At the DFT (PBE) level, L12 FeNi3 in Pm-3m, #221 shows a mass density of 8.662 g/cm3, an average nearest-neighbor distance ⟨d_NN⟩ of 2.505 Å, a lattice parameter a of 3.543 Å and a Fe-site bond length averaged over the 12 nearest neighbours of 2.505 Å. Experimentally, it has a = 3.552 Å (Cu3Au (L1_2) type, ordered state).

At the r2SCAN meta-GGA level, GaAl3 in Cmmm shows a DOS near E_F (about ±0.2 eV) of 0.357 states/eV per atom.

According to DFT-LDA, rhombohedral HfSiC2 in R3m, #160 (shear strain of +1.12% between the [11-20] and [1-100] directions) has a softest optical mode frequency at q = 0 (negative if unstable) of 124.0 cm^-1.

According to DFT (PBE), rhombohedral NaCu3OS in R3m, #160 has a CBM effective mass of 2.58 m₀.

According to DFT (PBE), fluorite-type PtSn2 has an atomic volume of 23.4 A^3/atom. Measurements on PtSn2 (Fm-3m) find a volume of 22.19 Å³/atom (diffraction).

According to PBE+U, orthorhombic MgMn2V2O8 in Amm2, #38 has an atomic volume of 13.0 A^3/atom.

According to PW91, hexagonal LaIr3GeSi in P6/mmm, #191 has a DOS near E_F (about ±0.4 eV) of 0.293 states/eV per atom.

At the vdW-DF-C09 level, tetragonal CdPbO2 in P4mm, #99 (P = 1 GPa) shows an atomic volume of 16.4 A^3/atom.

At the DFT (PBE) level, HgAlInO2Se2 in C2 shows a softest optical mode frequency at q = 0 (negative if unstable) of -37.25 cm^-1.

At the SCAN level, rhombohedral CdMnTe2 in R3m, #160 (P = 1.5 GPa) (remark: doubtful: it includes the strain energy of another functional's geometry) shows an enthalpy with the P3m1 phase taken as zero of -4.92 meV atom⁻¹.

According to PBEsol+D3(BJ), B2 AgCd has a DOS near E_F (about ±0.2 eV) of 0.236 states/eV per atom, a Fermi velocity averaged over the Fermi surface of 15.77 10⁵ m/s, a G_Hill of 26.26 GPa, a VRH-averaged elastic modulus E of 73.53 GPa, an elastic stiffness constant C11 of 126.3 GPa and an elastic stiffness constant C12 of 120.8 GPa.

According to r2SCAN+rVV10, Mo2S3Se in P3m1 has an atomic volume of 18.7 A^3/atom.

According to revPBE, Sc4AlN5 in I4/mmm (remark: doubtful: the gap is so narrow that the bands may be crossed or inverted) has a theoretical lowest direct bandgap of 0.168 eV.

At the PBE+D3(BJ) level, trigonal Nb2O3Se in P3m1, #156 (ε_biax = -3% in the (0001) plane) shows an atomic volume of 13.5 A^3/atom.

At the SevenNet-l3i5 (machine-learned potential) level, CaF2-type cobalt disilicide (ε_biax = +2% in the (001) plane) (remark: without LO-TO splitting) shows a highest-frequency Γ mode without LO–TO splitting of 330 cm^-1.

At the SCAN level, stannite-type CCoTS (remark: not the ground state) shows a magnetization M of 0.36 μB per atom.

At the DFT (PBEsol) level, rhombohedral CoNi2Pd2 in R3m, #160 shows an atomic volume of 12.3 A^3/atom.

At the DFT (PBEsol) level, orthorhombic Ta3CN2 in Amm2, #38 (ε_biax = +1% in the (010) plane) shows an elastic strain energy of 4.348 meV atom⁻¹ and a mean in-plane stress σ_∥ (positive = tensile) of 6.055 GPa.

At the HSE06@PBE level, monoclinic MgCdZnO3 in Cm, #8 (ε_biax = +1% in the (001) plane) shows a theoretical energy band gap of 2.30 eV.

At the r2SCAN meta-GGA level, monoclinic Mg5Se2Te3 in Cm, #8 (remark: doubtful) shows a hole eff. mass (directional harmonic avg.) of 0.550 m₀.

At the DFT-LDA level, tetragonal CsScF4 in I-4m2, #119 shows a hole eff. mass (directional harmonic avg.) of 4.629 m₀.

According to DFT (PBE), orthorhombic FeNiB in Ima2, #46 (ε_biax = +3.6% in the (001) plane) has a magnetization M of 0.84 μB per atom.

At the DFT (PBEsol) level, CdZn5SeTe5 in P3m1 shows a CBM effective mass of 0.09 m₀.

According to DFT (PBEsol), rhombohedral Li2NbPO6 in R3, #146 has a ΔE_f of -2.38 eV/atom.

According to DFT-LDA, SnGe2N4 in Imma has a CBM effective mass of 0.16 m₀.

At the SevenNet-l3i5 (machine-learned potential) level, cubic rubidium zinc fluoride (ε_biax = +1.5% in the (111) plane) shows an elastic strain energy of 2.551 meV atom⁻¹ and a mean in-plane stress σ_∥ (positive = tensile) of 1.827 GPa.

According to SevenNet-l3i5 (machine-learned potential), In7P4As2Sb in Cm has a Debye temperature from elastic constants of 248.9 K.

At the r2SCAN+rVV10+SOC level, monoclinic WMoTe4 in Pm, #6 shows a theoretical energy band gap of 0.00 eV.

At the DFT (PBE) level, orthorhombic TaMo2 in Fmmm, #69 shows a B_0 of 239 GPa.

According to DFT (PBEsol), CrN in I4/mmm (-1% uniaxial strain along [001]) has an atomic volume of 8.4 A^3/atom. Experiment gives unstrained CrN (Fm-3m) a volume of 8.92 Å³/atom (diffraction).

At the GFN1-xTB (tight binding) level, rock salt silver(I) chloride (shear strain of +4.5% between the [001] and [110] directions) (remark: doubtful) shows a hole eff. mass (directional harmonic avg.) of 0.914 m₀.

According to PBE+D3(BJ), trigonal In3GaTeSe3 in P3m1, #156 (+1% uniaxial strain parallel to [0001]) has an average strain perpendicular to the loading direction of -0.123 %.